{"compound": "tetragonal PdZn8", "space_group": "I4/mmm", "system": "Mg substitutional on Zn (next to 2 Pd and 10 Zn), substituted fraction x = 1/24", "method": "r²SCAN", "energy of substitution [eV]": -0.1}
{"compound": "monoclinic Ti10CuSb5", "space_group": "C2", "system": "W substitutional on Ti (6-fold site), substituted fraction x = 1/20", "method": "HSEsol", "D(E) averaged from about 0.4 eV below to about 0.4 eV above E_F [states/eV per atom]": 0.533}
{"compound": "zinc blende BePo(110) surface", "system": "10.3 Å thick layer", "method": "HSE06", "electron affinity (EA) [eV]": 3.3}
{"compound": "Sr2AsI", "system": "(11-20) film, about 9 Å thick (on the ordered crystal's own axes)", "method": "HSEsol", "ionization potential (IP) [eV]": 3.9}
{"compound": "trigonal Ir2RhCo3(11-20) surface", "space_group": "P3m1", "system": "3.9 Å thick layer", "method": "PBEsol", "magnetization M [μ_B/atom]": 0.9}
{"compound": "cubic CaZnSn", "space_group": "F-43m", "method": "r2SCAN+D3(BJ)-ATM", "V/N [Å3/atom]": 24, "measured": "CaZnSn (P63mc): volume = 23.86 Å³/atom (diffraction)"}
{"compound": "Zr5NiSb3", "space_group": "P63/mcm", "system": "Co substituting for Ni, 16.7% Co", "method": "r2SCAN+SOC", "D(E) averaged from about 0.4 eV below to about 0.4 eV above E_F [states/eV per atom]": 0.641}
{"compound": "tetragonal Ta5W4", "space_group": "I4/mmm", "method": "PBEsol", "lowest optical phonon frequency at Γ (imaginary shown as negative) [1/cm]": 103.7}